Computed values

K2Mn2VO8As [R3, No. 146] was studied in r²SCAN+U, where its net moment equals 0.00 μB per atom.

Within r2SCAN meta-GGA, Na4YSb3Se8 [R-3m] is found to have a density of 4.73 g/cm³, an energy above competing phases of 25 meV/atom and a cohesive energy of 3.31 eV/atom.

iodargyrite (AgI) was studied in HSE06 hybrid DFT, where its theoretical band gap equals 2.53 eV. When it is measured, the band gap is 2.8 eV (wurtzite, 300 K).

VAlO4 [Cmcm, No. 63] (temperature: 300) was studied in Boltzmann equation in PET-OMAD, on a structure that the potential relaxed and DFT didn't, where its share of the lattice thermal conductivity that is tunnelling between modes at 300 K by the Boltzmann equation in a learned potential equals 1.70 %, its share of the heat-carrying phonons' scattering that is by four-phonon collisions at 300 K by the Boltzmann equation in a learned potential equals 4.0 %, its free path beyond which half of the heat is carried at 300 K by the Boltzmann equation in a learned potential equals 45.5 nm, its lattice thermal conductivity along a at 300 K by the Boltzmann equation in a learned potential equals 23.89 W/(m K), its lattice thermal conductivity along b at 300 K by the Boltzmann equation in a learned potential equals 21.63 W/(m K) and its lattice thermal conductivity along c at 300 K by the Boltzmann equation in a learned potential equals 19.66 W/(m K).

Li3ScTa2Ir3Ga2As [Imm2] was studied in HSE06 hybrid DFT, where its volume equals 14.5 Å³ per atom.

L21 InPt2Sc was studied in r2SCAN meta-GGA, where its bulk modulus equals 158 GPa.

ReB2 [R-3m, No. 166] was studied in optB86b-vdW, where its volume equals 9.2 Å³ per atom. When ReB2 (P63/mmc) is measured, the volume is 9.08 Å³/atom (diffraction).

the TaLi5O5 (010) surface [C2/m, No. 12] was studied in r2SCAN meta-GGA, where its ionization potential equals 5.72 eV.

GeSb2Te [R3m] was studied in r²SCAN+rVV10, where its bulk modulus equals 28 GPa.

Within r²SCAN, from the elastic constants, CoAlB2O6 [P2/c, No. 13] is found to have a longitudinal sound speed of a polycrystal of 10.15 km/s, a shear sound speed of a polycrystal of 6.05 km/s and a Debye temperature from the elastic constants of 990 K.

Na2ScIn3Te6 [R-3m] (spin-orbit: if heavy) was studied in Ziman's formula (on r²SCAN's electron-phonon coupling, with PBEsol's spin-orbit correction), where its rise of the phonon-limited resistivity with temperature at 300 K in r2SCAN, with any correction for spin-orbit coupling equals 0.342 % per K.

Within an independent-particle absorption spectrum (r²SCAN+rVV10, shifted to G0W0's gap), InLiTe2 [Pmc2_1, No. 26] (gap: G0W0, wavelength: 589, thickness: 500) is found to have a theoretical height of the onset of absorption above the band gap of 0.14 eV, a refractive index at 589 nm of 2.71 and a birefringence at 589 nm of 0.030.

CoReTb [Imma, No. 74] was studied in PBEsol, Reuss's bound at 300 K, where its Reuss bulk modulus at 300 K by PBEsol equals 160.5 GPa.

Within DD-RSH-CAM with spin-orbit coupling, La4As2O4S5 [P1] is found to have a theoretical band gap of 2.28 eV.

Within Boltzmann equation in r²SCAN, Be4B6O12S [I-43m] (temperature: 300) is found to have a mean width of the phonons, as a share of their frequency, at 300 K by the Boltzmann equation in r2SCAN of 0.25 %.

NbWONI4 [P1] was studied in G0W0 from r²SCAN (with r²SCAN's spin-orbit coupling added), where its theoretical least direct gap by G0W0 with spin-orbit coupling equals 2.44 eV and its theoretical excess of the least direct gap over the band gap by G0W0 with spin-orbit coupling equals 0.17 eV.

Within r²SCAN+rVV10, TeSe5 [P1, No. 1] is found to have a volume of 28.4 Å³ per atom.

AgCu3O2 [R-3m] (temperature: 600, bands: hse06, carriers: holes, doping: 19) was studied in AMSET without the carriers' screening of phonons (r²SCAN's bands fitted to HSE06's, with spin-orbit coupling), where its mobility of holes at 600 K by AMSET equals 7 cm²/(V s), its mobility of holes at 600 K by AMSET along the second-best axis equals 9 cm²/(V s), its share of polar phonons in the pure crystal's scattering of holes at 600 K equals 89 %, its rate at which polar phonons scatter holes in the pure crystal at 600 K equals 120.0 per ps, its mobility with 10¹⁹ holes per cm³ at 600 K by AMSET equals 6 cm²/(V s) and its conductivity with 10¹⁹ holes per cm³ at 600 K by AMSET equals 9 S/cm.

Within DD-r²SCANH with spin-orbit coupling, Zn4KAs2P [P4/mmm, No. 123] is found to have an excess of the least direct gap over the band gap by DD-r2SCANH of 0.00 eV.

Within r²SCAN+rVV10, with independent particles, AgOs2B3 [P-3m1, No. 164] is found to have a film's extinction coefficient k at 193 nm of 2.01, a film's refractive index n at 193 nm of 2.21 and a thickness for an optical density of 3 at 193 nm of 52 nm.

WMoO6 [P21/c] was studied in r2SCAN meta-GGA, where its electronic permittivity equals 5.44, its lowest optical vibration at Γ equals 39 cm⁻¹, its highest vibration at Γ, with the longitudinal shift equals 1050 cm⁻¹ and its mean frequency of the polar vibrations equals 88 cm⁻¹.

Within Boltzmann equation in r²SCAN, Au3RbS2 [P-3m1, No. 164] (temperature: 300) is found to have a mean width of the phonons, as a share of their frequency, at 300 K by the Boltzmann equation in r2SCAN of 9.35 %.

the ScSbS3 (210) surface [Pna2_1, No. 33] was studied in r2SCAN meta-GGA, where its surface energy equals 0.40 J/m².

ScBiCl6 [C2, No. 5] was studied in r²SCAN with the gap of HSE06, with independent particles, where its film's extinction coefficient k at 193 nm equals 1.18 and its film's refractive index n at 193 nm equals 2.17.

Zr4Tm10O23 [Amm2, No. 38] was studied in r²SCAN0, where its density equals 7.24 g/cm³ and its energy above competing phases equals 60 meV/atom.

Within r2SCAN meta-GGA, Nb4Ga2O13 [C2/m, No. 12] is found to have a shear modulus of 66 GPa and a Young's modulus of 178 GPa.

Within r2SCAN meta-GGA, Sc4Si7 [Fmm2, No. 42] is found to have a net moment of 0.00 μB per atom.

Be3SiAs2Se2 [P-4m2, No. 115] was studied in r2SCAN meta-GGA, where its volume equals 18.1 Å³ per atom.

Within r2SCAN meta-GGA, Sr3LaTiNb3O12 [R-3m] is found to have a width of the clear window above the lowest plasmon of 2.58 eV, a width of the hyperbolic range of photon energy of 0.00 eV, a chroma C* of 73, a lightness L* of 55, a redness a* of 35 and a yellowness b* of 65.

TaHfC2 [P4/mmm, No. 123] was studied in r2SCAN meta-GGA, where its shear modulus equals 221 GPa and its Young's modulus equals 531 GPa. As measured, TaHfC2 (alloy, Fm-3m) has a Young's modulus of 559.3 GPa.

Nb3TeBr4Cl3 [P3m1, No. 156] was studied in r²SCAN+rVV10, where its shear modulus equals 15 GPa and its Young's modulus equals 37 GPa.

Ga11Cd3Ag3Te20 [P1, No. 1] was studied in r²SCAN+rVV10, where its shear modulus equals 16 GPa and its Young's modulus equals 42 GPa.